DFT results

crystal, symmetry, system, method, remark, result, expt.
ordered Sn₀.₅Ge₀.₅Se₀.₂₅S₀.₅Te₀.₂₅, "P1, no. 1", -, HSE06, doubtful: it includes the strain energy of another functional's geometry, "E_rel (reference: Pm ordering, 67% unlike pairs) 3.133 meV/atom", -
paraelectric hexagonal YMnO₃, -, biaxially strained by +1% in the (101̄0) plane, PBE, -, largest atomic spin magnetic moment 3.590 Bohr magnetons, "unstrained YMnO3 (hexagonal, P63cm): ordered moment 2.9 μB (for Mn, 30 K, neutron powder diffraction)"
TaNbO₅, "Pmc2₁, no. 26", uniaxial strain ∥ [010]: +0.75%, PBE, -, volume per atom 17.9 Å3/atom, -
γ-Fe, -, -, PBE, not the ground state, density of states within about 0.2 eV of the Fermi energy 1.491 states/eV per atom; Fermi velocity averaged over the Fermi surface 3.710 10⁵ m/s; degree of spin polarisation around EF 19.17 %; modulus of rigidity (Hill average) 137.3 GPa; E_VRH 336.6 GPa; second-order elastic constant C11 328.0 GPa, "Young's modulus 120 GPa (austenite (fcc), 1185 K, dynamic technique), C11 154 GPa (fcc, 1428 K); Fe (bcc, Im-3m): shear modulus 81 GPa"
NbP, I41md, +1.5% biaxial strain in the (100) plane, PBEsol, -, energy relative to the unstrained structure 6.409 meV/atom; average of the two in-plane principal stresses (tension taken as positive) 4.434 GPa, -
CaAl2Si2-type BaCd2As2, P-3m1, -, PET-OMat-S (machine-learned potential), -, volume per atom 28.5 Å3/atom, -
La₃Ti₂AlO₉, "P4/mmm, no. 123", -, MACE-MPA-0 (machine-learned potential), -, second-order elastic constant C44 86.04 GPa; Poisson's ratio (Voigt–Reuss–Hill average) 0.302; longitudinal sound velocity vl (polycrystalline) 7.167 km s⁻¹; isotropic aggregate VS 3.815 km s⁻¹; Debye characteristic temperature from elastic data 554.8 K, -
ZnAl₂CGe, "P3m1, no. 156", -, PBEsol, -, density of states within about 0.2 eV of the Fermi energy 0.411 states/eV per atom, -
RbCl, Pm-3m, -0.5% biaxial strain in the (110) plane, PBEsol, -, volume per atom 29.2 Å3/atom, unstrained RbCl (Fm-3m): volume 35.60 Å³/atom (diffraction)
AgNiSi₂O₆, "C2/c, no. 15", -, PBE+U, -, volume per atom 11.5 Å3/atom, -
CrMoN₂, "P3̄m1, no. 164", "P3̄m1 chemical order, 62% hetero-pairs", r2SCAN, -, degree of spin polarisation around EF 4.50 %, -
S, "Pbam, no. 55", uniaxial strain ∥ [001]: +2%, LDA, -, volume per atom 19.0 Å3/atom, unstrained S (Fddd): volume 25.78 Å³/atom (diffraction)
Zn3InAlO6, R3m, -1% uniaxial strain along [0001], PBEsol, -, cell length a 3.260 angstrom; unit cell dimension c 40.87 angstrom; ρ 5.746 g cm⁻³; avg. NN distance rNN 1.943 angstrom; minimum distance from Zn to its nearest neighbors 1.941 angstrom; largest Zn–ligand distance in the first coordination shell 1.984 angstrom, -
CoTiO₂Br₂, -, "freestanding sheet, uniaxial strain εyy = -1%, y in-plane and ⊥ shortest lattice vector", LDA, doubtful, E_vac − EF 5.45 eV, -
Ti₇TaSiC₃, "Cm, no. 8", -, RPBE, doubtful: it includes the strain energy of another functional's geometry, heat of formation -0.43 eV per atom, -
ordered Zr₀.₅Ti₀.₅O₂, "P4̄m2, no. 115", at 2 gigapascals, PBEsol, -, theoretical energy band gap 2.40 eV, "Zr0.5Ti0.5O2 (alloy, Pbcn) at ambient pressure: band gap 3.65 eV (diffuse reflectance at room temperature)"
ordered In₀.₇₅Al₀.₂₅N, "Pc, no. 7", biaxially strained by -1% in the (001) plane, r2SCAN, -, volume per atom 14.0 Å3/atom, -
Cd₂AsBr, "R3m, no. 160", -, PET-OMat-S (machine-learned potential), -, softest optical mode frequency at q = 0 (negative if unstable) 32.36 cm-1, -
In2GaP2As, Imm2, -, LDA, -, cell length a 4.072 angstrom; lattice parameter b 12.17 angstrom; unit cell dimension c 5.765 angstrom; ρ 5.071 g cm⁻³; avg. NN distance rNN 2.417 angstrom, -
ZrTaSi₂, "Pmm2, no. 25", -, MS2, "doubtful: the average over energy may be far from the value at the Fermi level itself, and can even change the other way", density of states within about 0.2 eV of the Fermi energy 0.522 states/eV per atom, -
ordered Ga₀.₅Al₀.₅Sb₀.₅As₀.₅, "R3m, no. 160", -, PBEsol+D3, -, heat of formation -0.23 eV per atom, -
PtSSe, C2/m, +3% biaxial strain in the (010) plane, PBE+D3(BJ), doubtful, density of states within about 0.2 eV of the Fermi energy 0.129 states/eV per atom, -
Ba₂SrSO₆, "Fm3̄m, no. 225", -, PBEsol, -, modulus of rigidity (Hill average) 64.36 GPa; E_VRH 165.1 GPa; Poisson's ratio (Voigt–Reuss–Hill average) 0.282; longitudinal sound velocity vl (polycrystalline) 5.921 km s⁻¹; isotropic aggregate VS 3.262 km s⁻¹, -
AgVTe₂, "R3̄m, no. 166", -, PET-OMat-S (machine-learned potential), not the ground state, softest optical mode frequency at q = 0 (negative if unstable) 48.92 cm-1, -
NaCuSe, "P4/nmm, no. 129", -, PBE+D3(BJ)+U, -, theoretical lowest direct bandgap 0.874 eV, -
BiCu₂PS₂, "I4/mmm, no. 139", -, PBE, -, volume per atom 21.8 Å3/atom, -
PbO, -, freestanding sheet, PBEsol, -, electron affinity (EA) 2.05 eV, -
SrMnSbF, P4/nmm, -, PBEsol, -, volume per atom 20.7 Å3/atom, -
Y₃Pd₄, "R3̄, no. 148", at 4 gigapascals, LDA, -, volume per atom 18.7 Å3/atom, -
CdI₂, -, freestanding sheet, PBE, -, average in-plane Young's modulus Y2D 20.00 N/m, -
ordered AlP₀.₆Sb₀.₄, "R3m, no. 160", -, SCAN, -, heat of formation -0.44 eV per atom, -
Ce₂NiZrO₆, "Fm3̄m, no. 225", -, PBE, doubtful, total magnetic moment per atom 0.23 μB per atom, -